According to BLYP, HfTa3Mo4 [P4/mmm] has a computed bandgap of 0.00 eV.
According to hybrid DFT (HSE06), Na2BaSrB2O6 [Cm] (-1% biaxial strain in the (100) plane) has a computed bandgap of 5.47 eV.
At the TM level, Nb2Sn3Se10 [C2/m] shows a computed bandgap of 0.00 eV.
At the HSE06+D3(BJ) level, NbWS2Se2 [P-3m1] shows a computed bandgap of 0.00 eV.
At the hybrid DFT (HSE06) level, HfTaW2Ge2 [P4mm] (on the lattice of HfTaV2Ge2) shows a computed bandgap of 0.00 eV.
At the evGW0@r²SCAN level, Rb2CaSe2O8 [R-3m] shows a computed bandgap of 7.75 eV.
At the hybrid DFT (HSE06) level, Ge6SnSi3C6 [Pm] (-1% biaxial strain in the (001) plane) shows a computed bandgap of 0.95 eV.
At the DFT-LDA level, Cu2SnSiP4 [Fmm2] shows a computed bandgap of 0.00 eV.
According to hybrid DFT (HSE06), Ti2Si2O7 [C2/m] (on the lattice of Sc2Si2O7) (remark: doubtful) has a computed bandgap of 2.53 eV.
At the hybrid DFT (HSE06) level, RbClF6 [R-3m] (on the lattice of KClF6) shows a computed bandgap of 4.43 eV.
At the hybrid DFT (HSE06) level, LaAlF6 [Fm-3m] (-1% uniaxial strain along [110]) shows a computed bandgap of 9.27 eV.
According to HSE06+D3, COSe [R3m] (+3% biaxial strain in the (10-10) plane) has a computed bandgap of 5.37 eV.
At the HSE12 level, SrPb5Se6 [C2/m] shows a computed bandgap of 1.59 eV.
At the DFT (PBEsol) level, PbCd2Se3 [P21/m] shows a computed bandgap of 0.25 eV.
According to RS-DDH, N [R-3c] (remark: doubtful: the pseudopotential, basis or grid may have caused an error) has a computed bandgap of 13.94 eV. In the lab, N2 (Pa-3) shows an optical gap of 8.5 eV (film, 6 K, VUV absorption).
According to HSE12, ordered In0.8Ga0.2N [I-4m2] has a computed bandgap of 1.11 eV. Measurements on In0.8Ga0.2N (alloy, P63mc) find a band gap of 0.98 eV (film, 10 K, photoluminescence).